First-principles data

AlGa2Sb2As (space group Imm2) / AM05 / calculated band gap Eg: 0.60 eV
AlIn5As6 (space group P-4m2) / TPSSh / calculated band gap Eg: 0.62 eV
fluorite-type stannic oxide / DFT (PBEsol) (remark: doubtful: the gap is so narrow that the bands may be crossed or inverted) / calculated band gap Eg: 0.10 eV; vs experiment: SnO2 (rutile, P42/mnm): band gap = 3.7 eV (0 K)
Al4CdAs4Se (space group R3m) / r2SCAN meta-GGA / calculated band gap Eg: 1.94 eV
Sn2HfGeO8 (space group C2/m) / PBE0 / calculated band gap Eg: 4.52 eV
Y2Ba2O5 (space group Ima2) / DFT (PBEsol) / calculated band gap Eg: 2.70 eV
SeS (space group P1), +1.5% biaxial strain in the (010) plane / HSE06+D3 / calculated band gap Eg: 2.63 eV
VTiTa4N6 (space group P-6) / HSE06 hybrid DFT / calculated band gap Eg: 0.00 eV
ordered Sc0.75In0.125Ga0.125N (space group R3m) / r2SCAN meta-GGA / calculated band gap Eg: 0.80 eV
AuCuSr2O4 (space group P4/mmm) / LAK / calculated band gap Eg: 0.00 eV
ordered In0.25Al0.5Ga0.25As0.5Sb0.5 (space group Pm), biaxial ε∥ = -1.5%, (010) plane / HISS+SOC / calculated band gap Eg: 0.87 eV
Pb3ZnSTe3 (space group R3m) / optB86b-vdW (remark: doubtful: the gap is so narrow that the bands may be crossed or inverted) / calculated band gap Eg: 0.08 eV
Cu5Mo (space group Cmmm) / HSEsol / calculated band gap Eg: 0.00 eV
Al3AsSb2 (space group I-4m2), uniaxial strain ε = +3% along [001] / HSE06 hybrid DFT / calculated band gap Eg: 1.55 eV
A15 IrMo3, uniaxial strain ε = -1% along [111] / TPSS / calculated band gap Eg: 0.00 eV; vs experiment: unstrained IrMo3 (Pm-3n): band gap = 0 eV (a metal, no gap)
HfSc2Mg (space group Cmmm) / r2SCAN meta-GGA / calculated band gap Eg: 0.00 eV
SnCu2MgSeTe3 (space group Cm) / DFT (PBEsol) (remark: doubtful: the gap is so narrow that the bands may be crossed or inverted) / calculated band gap Eg: 0.07 eV
cubic zinc(II) selenide, +3.38% [110]/[001] shear strain / TASK / calculated band gap Eg: 2.76 eV; vs experiment: unstrained ZnSe (cubic, F-43m): band gap = 2.6 eV
BiMgBaF (space group P4/nmm), biaxial ε∥ = -1%, (001) plane / MN15-L / calculated band gap Eg: 0.94 eV; vs experiment: unstrained BiMgBaF (LaOAgS-type (1111) tetragonal, P4/nmm): band gap = 0.9 eV (powder, diffuse reflectance)
VHf3C4 (space group I4/mmm), cell parameters taken from Hf3TaC4 / HSE06 hybrid DFT / calculated band gap Eg: 0.00 eV
CrTi7 (space group Cmmm) / HSE06 hybrid DFT / calculated band gap Eg: 0.00 eV
Ta2LaGe2 (space group I4/mmm) / WC / calculated band gap Eg: 0.00 eV
iron palladium (space group I41/amd) / r2SCAN meta-GGA / calculated band gap Eg: 0.00 eV
CsCoSe2 (space group C2/m) / DFT-LDA / calculated band gap Eg: 0.46 eV
RuWTaTi (space group P4mm) / TPSS / calculated band gap Eg: 0.00 eV
Zn2MoO5 (space group C2), at 6 GPa / DD-PBE0 / calculated band gap Eg: 3.52 eV
hexagonal boron nitride, uniaxial strain ε = -0.75% along [1-100] / rVV10 / calculated band gap Eg: 4.14 eV; vs experiment: unstrained BN (hexagonal, P63/mmc): band gap = 5.96 eV (quasi-direct)
SnCdMgS3 (space group P3m1), cell parameters taken from MgPbSnS3 / HSE06 hybrid DFT / calculated band gap Eg: 1.45 eV
Zn4Cd2S3Se3 (space group P3m1), biaxial ε∥ = -0.5%, (10-10) plane / DD-RSH-CAM / calculated band gap Eg: 2.23 eV
Ga3AlIn3SbAs6 (space group Cm) / GW (G0W0 from r2SCAN) / calculated band gap Eg: 0.71 eV
monoclinic zirconium oxide (space group P21/c), at a pressure of 10 GPa / HSE03 / calculated band gap Eg: 5.49 eV; vs experiment: ZrO2 (P21/c) at ambient pressure: band gap = 5.5 eV
ordered Ta1.5Nb0.5Re (space group P4/mmm) / HSE06 hybrid DFT / calculated band gap Eg: 0.00 eV